Computed values

crystal; symmetry; case; experimental value; theory; result
orthorhombic BaHgSe2; Cmc21; -; -; r2SCAN+rVV10; "volumetric mass density 6.77 g/cm^3; E_compound − E_competing phases 21 meV per atom; E_coh 3.44 eV/atom"
NaNbO3; R3c; -; volume 11.93 Å³/atom (84 K, diffraction); r2SCAN+rVV10; average volume per atom 11.8 A^3/atom
orthorhombic Na3CrO4; Pmn21; (230)-oriented surface; -; r2SCAN; surface energy 0.42 J/m2
orthorhombic Ca2ZnAl; Pmc21; -; -; r2SCAN; ΔH_f -0.24 eV/atom
tetragonal ScVRu2; P4/mmm; -; -; r2SCAN; average volume per atom 14.7 A^3/atom
orthorhombic LaInS3; Pnma; -; -; DD-r2SCANH with spin-orbit coupling; calculated energy band gap 2.71 eV
NaInTe2; R-3m; -; -; r2SCAN+rVV10; ΔH_f -0.70 eV/atom
β-Nb2N; -; (10-10)-oriented surface; -; r2SCAN; surface energy 2.85 J/m2
Y2Ti2Ge2N; I4/mmm; -; -; r2SCAN; "volumetric mass density 5.64 g/cm^3; E_coh 5.54 eV/atom; density of states at the Fermi level 0.495 per eV per atom"
MnFeCo2; P4/mmm; (101) surface; -; r2SCAN; work function φ 4.17 eV
Ba4Mn4SbO3(PO4)(P2O7)3; P1; -; -; r2SCAN+U; "volumetric mass density 4.34 g/cm^3; E_compound − E_competing phases 34 meV per atom"
monoclinic FeNi3Ge4; Pm; neutral Ge vacancy (V_Ge); -; r2SCAN; "E_f(V_X) for the most electronegative element X 1.89 eV; net magnetic moment of the vacancy supercell relative to the pristine supercell 1.6 μB"